Simulation summary

With HSEsol, we obtain for the (0 1 0) surface plane of brannerite-type cadmium metavanadate (space group No. 12) (film thickness 7.1 Å) a computed minimum direct band gap of 3.647 eV.
Calculations on the (1 0 0) surface plane of α-cristobalite silica (film thickness 7.6 Å) with hybrid DFT (HSE06) yield a computed minimum direct band gap of 7.383 eV. In the lab, bulk SiO2 (P42/mnm) shows an optical gap of 8.75 eV (single crystal, 290 K, optical absorption threshold).
Calculations on tetragonal lithium nitride hydride (space group No. 88) with DFT (LDA) yield a computed minimum direct band gap of 2.346 eV.
With LAK, we obtain for the (11-20) surface plane of rhombohedral ordered PbSe<sub>0.5</sub>Te<sub>0.5</sub> (space group No. 166) (film thickness 8.9 Å) a computed minimum direct band gap of 1.311 eV. As measured, bulk PbSe0.5Te0.5 (alloy, Fm-3m) has a band gap of 0.3 eV (300 K, optical gap).